Simulation summary

We ran SevenNet-0 (machine-learned potential) on Sn5Si2C [P3m1] (remark: doubtful: it relaxed to a cell whose proportions differ from the given one's by over 8%) and found that its mean atomic volume is 25.7 Å^3/atom.
We ran GGA-PBEsol on TlNaS [P3m1] and found that its mean atomic volume is 26.4 Å^3/atom.
When LaCN2Br [P21/m] is calculated with LDA, the mean atomic volume is 16.1 Å^3/atom.
When Si4GeC3 [P-43m] (+0.8% (001) biaxial strain) is calculated with PET-MAD-S 1.6 (machine-learned potential), the mean atomic volume is 12.7 Å^3/atom.
Experimentally, ZnAu (Pm-3m) has a volume of 15.48 Å³/atom (diffraction). When B2 ZnAu [Pm-3m] is calculated with r2SCAN+rVV10, the mean atomic volume is 15.4 Å^3/atom.
When ZnMgGe2As4 [I-4] is calculated with PBEsol+D3(BJ), the mean atomic volume is 23.2 Å^3/atom.
Experimentally, unstrained La2O3 (Ia-3) has a volume of 18.62 Å³/atom (diffraction). When A-La2O3 (+2.4% (10-10) biaxial strain) is calculated with rVV10, the mean atomic volume is 17.2 Å^3/atom.
We ran r²SCAN on Sn2ZnMgAs4 [I-4] and found that its mean atomic volume is 26.5 Å^3/atom.